Computed values

At the DFT-PBEsol level, the (100) surface of FeCoB2 (Pmn21) (6.0 Å film) shows a net magnetization of 0.30 μB/atom.
According to DFT-PBEsol, a neutral arsenic vacancy defect (next to 4 Al) in trigonal Al2As2GaP (P3m1) (calculated in a cell of 24 atoms) has an average outward breathing displacement of the defect's nearest neighbours of -0.221 Å and a max. displacement of host atoms of 0.310 Å.
At the DFT-PBE level, TiAg3 (Imm2) shows a density of electronic states g(E) within roughly 0.4 eV on either side of the Fermi level of 0.960 states/eV per atom.
At the DFT-PBE level, a free-standing 2D crystal of BiS3Sb3Te3 shows a calculated maximum bandgap in the neighbourhood of the Fermi energy of 0.767 eV and a calculated E_LUMO − E_HOMO of 0.767 eV.
According to DFT (r2SCAN), In3AlAs2PSb (Amm2) has an average distance between As and its 4 nearest neighbours of 2.611 Å.
According to r2SCAN+rVV10, trigonal ordered Si0.75Ge0.25O2 (P3) (remark: doubtful: it includes the strain energy of another functional's geometry) has a mixing energy relative to SiO2 and GeO2 in the P6322 structure of 6.767 meV/atom.
According to HSEsol, a (11-20) slab of trigonal As2BGa2Sb (P3m1) (7.8 Å thick film) has a CBM depth below vacuum of 4.05 eV.
According to DFT-PBE, orthorhombic CuHgI4Li (P222) (remark: doubtful) has an average high-frequency dielectric constant of 5.763 and a static refractive index n(0) averaged over directions of 2.401.
At the DFT-PBE level, Ti2SiGe (Pmmm) shows an E_f of -0.48 eV/atom.
At the DFT-PBEsol level, fluorite-type niobium dihydride (Fm-3m) shows a density of electronic states g(E) within roughly 0.4 eV on either side of the Fermi level of 0.355 states/eV per atom.
At the PBE+D3(BJ) level, a sheet of beta-InSe (P63/mmc) (3 layers) shows a CBM depth below vacuum of 4.64 eV. In the lab, InSe (layered, R3m) shows an electron affinity of 4.45 eV (few layers).
At the DFT-PBEsol level, Hf substituting for Sc in YScIn2N4 (R-3m) (1 in 4) shows a substitution energy of 1.04 eV.
According to DFT-PBEsol, tetragonal Al4CuRu (I422) has a V/N of 15.1 Å^3/atom.
According to MACE-MPA-0 (machine-learned potential), a (1 1 0) slab of tetragonal LaNO4 (I41/amd) (7.5 Å thick film) has a surface energy γ of 0.56 J m-2.
At the DFT (r2SCAN) level, substitutional lead on the indium site (next to 1 As and 3 P) in trigonal As2In6P3Sb (P31m) (5.56% Pb doping) shows a length of lattice vector a of 7.468 Å, a c of 7.077 Å, a ⟨dNN⟩ (dopant site, 4-fold coordination) of 2.769 Å and a per-atom volume change ΔV/V0 of 1.390 %.
According to DFT-PBEsol, a (0 1 0) slab of monoclinic BrMnS2Sb (C2/m) (5.7 Å thick film) has a surface energy γ of 0.57 J m-2.
According to DFT-PBE, a (11-20) slab of rhombohedral AsGaInSb (R3m) (8.6 Å thick film) has a calculated energy gap of 0.80 eV.
At the PET-MAD-S 1.6 (machine-learned potential) level, a (1 0 0) slab of orthorhombic TiSi (titanium monosilicide) (Cmmm) (10.9 Å thick film) shows a surface energy γ of 1.73 J m-2.
According to DFT-PBEsol, a (1 0 1) slab of tetragonal GaNaTe2 (I4/mcm) (10.4 Å thick film) has a calculated minimum vertical band gap of 1.089 eV.
According to DFT-PBEsol, monoclinic AsMg6P2Sb (C2/m) (remark: doubtful: the cell and its end members may not have kept one structure) has a mixing energy relative to Mg3PAs and Mg3PSb in the Cmme structure of 2.437 meV/atom.
At the DFT-PBE level, a free-standing 2D crystal of PbO (lead(II) oxide) shows a CBM depth below vacuum of 1.95 eV.
According to DFT-PBEsol, the (11-20) surface of SnGe3 (P3m1) (8.3 Å film, hydrogen-capped) has a calculated minimum vertical band gap of 1.234 eV.
At the r2SCAN+rVV10 level, rhombohedral CuGe3PdSi (R3m) shows a density of electronic states g(E) within roughly 0.4 eV on either side of the Fermi level of 0.314 states/eV per atom.
At the DFT (LDA) level, a (0 1 0) slab of orthorhombic TaW (Imma) (6.8 Å thick film) shows a density of electronic states g(E) within roughly 0.2 eV on either side of the Fermi level of 0.984 states/eV per atom.
At the DFT-PBEsol level, Hf3SnO8 (I-42m) (remark: doubtful: it includes the strain energy of another functional's geometry) shows a mixing energy relative to HfO2 and SnO2 in the P42/nmc structure of -7.846 meV/atom.
At the DFT (LDA) level, monoclinic O10Sb2TaV (Cm) (remark: doubtful: it includes the strain energy of another functional's geometry) shows an E_f of -2.18 eV/atom.
At the rSCAN level, a (1 0 0) slab of orthorhombic ordered Ge0.25Si0.75 (Fmm2) (H-terminated 11.7 Å slab) shows a CBM depth below vacuum of 3.69 eV.
At the WC level, orthorhombic NbRu9Ta2 (Cmmm) shows a density of electronic states g(E) within roughly 0.4 eV on either side of the Fermi level of 1.120 states/eV per atom.
At the revPBE level, a (1 0 0) slab of orthorhombic NiPtSi2 (Pmn21) (14.0 Å thick film) shows a density of electronic states g(E) within roughly 0.2 eV on either side of the Fermi level of 0.350 states/eV per atom.
At the WC level, the (10-10) surface of hcp Al (P63/mmc) (7.4 Å film) (remark: doubtful: it includes the strain energy of another functional's geometry) shows a surface energy γ of 0.92 J m-2. In the lab, Al (Fm-3m) shows a mean surface energy of 0.98 J/m² (solid-vapor surface).
According to PBE+SOC, a (1 1 1) slab of Au (gold) (11.7 Å thick film) has a density of electronic states g(E) within roughly 0.2 eV on either side of the Fermi level of 0.321 states/eV per atom.
According to DFT (r2SCAN), monoclinic Ag3Se2Tl (C2/m) has an average distance between Tl and its 18 nearest neighbours of 3.829 Å.